Simulation summary

DFT-PBE gives hP12-WB2 (P63/mmc) (-0.8% biaxial strain in the (10-10) plane) a volume per atom of 9.1 Å³/atom. When unstrained WB2 (P63/mmc) is measured, the volume is 8.91 Å³/atom (diffraction).
DFT-PBEsol gives ordered Mg0.5Zn0.5O (P3m1) (ε_[0001] = +2%, uniaxial) a harmonic average of the effective mass of holes over crystal directions of 0.913 m_0, a strain energy of 1.658 meV per atom and a uniaxial stress (tension positive) of 2.477 GPa.
DFT-PBE predicts that ScAlAs2 (P4/mmm) has a ⟨vF⟩ of 5.915 10⁵ m/s.
MACE-MPA-0 (machine-learned potential) gives cubic strontium nickel tungstate (-0.8% biaxial strain parallel to (111)) a volume per atom of 12.7 Å³/atom. Experiment gives unstrained Sr2NiWO6 (I4/m) a volume of 12.22 Å³/atom (diffraction).
HSE06@PBE predicts that Ta3SbN4O4 (Cm) has a calculated bandgap of 3.44 eV.
DFT (r2SCAN) gives Pd3Ni (C2/c) a calculated bandgap of 0.00 eV.
PBE+U gives MnNiPO5 (C2/c) a magnetic moment of 0.25 μB per atom.
DFT-PBE gives ordered Ga0.125Al0.875N (P3m1) (at a pressure of 3 GPa) a lattice parameter along the a axis of 3.124 Å, a c of 20.08 Å, a crystal density of 3.626 g/cc, a ⟨dNN⟩ of 1.899 Å, a d_min(Ga–first shell) of 1.926 Å and a distance from gallium to the furthest atom in its first coordination sphere of 1.979 Å.
WC predicts that ordered Sn0.75Si0.25C (P-43m) has a harmonic average of the effective mass of holes over crystal directions of 0.504 m_0.
DFT-PBEsol predicts that ZrSiC2 (P3m1) has a minimum optical phonon frequency ω_min at the Γ point (imaginary modes negative) of 18.39 cm^-1.
LAK predicts that CoPtF4 (Cmmm) (remark: doubtful: the run may have ended in a false, metastable or unconverged electronic or spin state) has a maximum site-projected spin moment of 2.743 μB.
DFT-PBEsol predicts that NiCuAl3 (P3m1) has a DOS near EF (about ±0.2 eV) of 0.198 states/eV per atom.